| Crystal | Space group | System | Method | Calculated direct band gap [eV] | experimental value |
|---|---|---|---|---|---|
| SnPt₂S₃Se₃ | P3m1 | uniaxial strain ∥ [112̄0]: -0.75% | rev-vdW-DF2 | 0.767 | - |
| Bi5SbSeTe8 | - | sheet, +1.5% uniaxial strain along a shortest lattice vector, other dimensions held | PBE0@PBE | 2.010 | - |
| ScInAlGaO₆ | R3 | - | vdW-DF | 3.317 | - |
| La₂Y₂Lu₂O₉ | P3m1 | - | mBJ | 4.513 | - |
| α-PtO2 | P-3m1 | - | r²SCAN | 2.244 | - |
| MgGeO3 | Cm | - | r²SCAN | 0.885 | MgGeO3 (Pbca): optical gap = 5.68 eV (polycrystal, 295 K, diffuse reflectance) |
| orthorhombic FeSe₂ | - | +1% (010) biaxial strain | GW (G₀W₀@PBE) | 0.779 | - |
| BaAl₂HfO₆ | R32 | - | r2SCAN+D3(BJ)-ATM | 3.837 | - |
| CsMgF3 | Pm-3m | - | revPBE | 6.934 | - |
| LiBiTi2O6 | R3 | +1% biaxial strain in the (0001) plane | GGA-PBEsol | 2.819 | - |
| B1 RbBr | - | uniaxial strain ∥ [001]: -2% | GW (G₀W₀@PBE) | 6.785 | unstrained RbBr (Fm-3m): band gap = 7.2 eV |
| BaLa3Sb3S | P-6m2 | - | GGA-PBEsol | 0.997 | - |